Simulation summary

| crystal | space group | theory | r2SCAN starting-point direct band gap [eV] | measured |
|---|---|---|---|---|
| WSeS (tungsten sulfide selenide) | No. 187 | r2SCAN | 1.00 | WSeS (alloy, P63/mmc): optical gap 1.77 eV (1 layer, micro-photoluminescence peak) |
| defect chalcopyrite HgGa2Te4 | I-4 | r2SCAN | 1.17 | - |
| SrBi₂O₆ | No. 162 | r2SCAN | 1.82 | - |
| Li₄HgP₂ | No. 31 | r2SCAN | 0.94 | - |
| Ac2GeCl2 | P-3m1 | r2SCAN | 0.91 | - |
| TlF (thallium monofluoride) | No. 63 | r2SCAN | 2.44 | - |
| Hg₂WO₄ (mercury(I) tungstate) | No. 13 | r2SCAN | 2.74 | - |
| tetragonal CsAuCl₃ perovskite | - | r2SCAN | 0.82 | - |
| PtSc₆Cl₁₀ | No. 2 | r2SCAN | 0.90 | - |
| Sr2CdCl4F2 | P-4m2 | r2SCAN | 3.93 | - |
| CaTiN2 | Pmmn | r2SCAN | 1.17 | - |
| Ac₂SnCl₂ | No. 164 | r2SCAN | 0.94 | - |
| RbCu3Te2 | C2/m | r2SCAN | 0.65 | - |
| BaTa2S4 | Pmm2 | r2SCAN | 0.95 | - |
| Ag₂Te (disilver telluride) | No. 14 | r2SCAN | 0.36 | - |
| Ag₅SbS₄ | No. 36 | r2SCAN | 1.04 | band gap 1.62 eV (stephanite, powder, diffuse reflectance spectroscopy) |